Computed values

HSE06 predicts that TaIrGe [F-43m, No. 216] has a calculated minimum direct energy gap of 2.48 eV.
HSE06 predicts that TlPb2Ta3O10 [P4/mmm, No. 123] has a calculated minimum direct energy gap of 4.15 eV, a density ρ of 9.20 g/cm³ and an energy relative to the most stable decomposition products of 51 meV per atom.
HSE06 gives CsAu(IO3)4 [C2, No. 5] a calculated minimum direct energy gap of 3.71 eV. Experiment gives it a band gap of 2.6 eV.
HSE06 predicts that PbSi5O12 [C2/m, No. 12] has a calculated minimum direct energy gap of 4.48 eV and a calculated E_g^SOC of 4.51 eV.
HSE06 gives PbBi2Te2Se2 [R-3m, No. 166] a calculated minimum direct energy gap of 0.60 eV.
HSE06 predicts that TlLuTe2 [R-3m] has a calculated minimum direct energy gap of 2.06 eV.
HSE06 gives ordered Cs0.5Rb0.5Br3 [I422, No. 97] a calculated minimum direct energy gap of 3.11 eV.
HSE06 predicts that Cs2TeO3 [P-3m1, No. 164] has a calculated minimum direct energy gap of 4.84 eV.
HSE06 gives NaAu(CN)2 [R-3m, No. 166] a calculated minimum direct energy gap of 3.21 eV and a calculated E_g^SOC of 2.95 eV.
HSE06 gives LiPbLaCl6 [P3, No. 143] a calculated minimum direct energy gap of 5.44 eV.
HSE06 gives ordered Hf0.5Zr0.5Se1.5S1.5 [Pm, No. 6] a calculated minimum direct energy gap of 1.36 eV.
HSE06 gives SrGa4As4 [P-3m1, No. 164] a calculated minimum direct energy gap of 0.50 eV and a density ρ of 5.14 g/cm³.
HSE06 gives LiZn2GaO4 [Pc] a calculated minimum direct energy gap of 3.74 eV.
PBE gives BiNbO4 [P2/c] a calculated minimum direct energy gap of 2.26 eV. Experiment gives BiNbO4 (P-1) an optical gap of 3.36 eV (at an unstated temperature, by diffuse reflectance, on a polycrystal).
HSE06 predicts that cubic BaSnO3 [Pm-3m] has a calculated minimum direct energy gap of 3.08 eV. When BaSnO3 (Pm-3m) is measured, the smallest direct gap is 3.5 eV (cubic perovskite, approximate).
HSE06 predicts that Ca2HfS4 [Cmmm, No. 65] has a calculated minimum direct energy gap of 2.62 eV.
BEEF-vdW predicts that Cs2Nb3TcO12 [R3m, No. 160] has a calculated minimum direct energy gap of 1.35 eV.
optB86b-vdW predicts that SnBrF [P21/m] has a calculated minimum direct energy gap of 2.40 eV.
HSE06 gives AgSbSe2 [C2/c, No. 15] a calculated minimum direct energy gap of 1.79 eV.
HSE06 gives Hg2Sn3F14 [I4/m, No. 87] a calculated minimum direct energy gap of 3.27 eV.
r2SCAN gives GaP a calculated minimum direct energy gap of 2.31 eV. Experiment gives it a smallest direct gap of 2.78 eV (E0 end point of the alloy series).
r2SCAN gives Bi2ZnPdO6 [R3] a calculated minimum direct energy gap of 0.98 eV.
HSE06 gives MgPtF6 [R-3] a calculated minimum direct energy gap of 4.73 eV.
r2SCAN gives melilite-type Eu2MgSi2O7 a calculated minimum direct energy gap of 0.16 eV.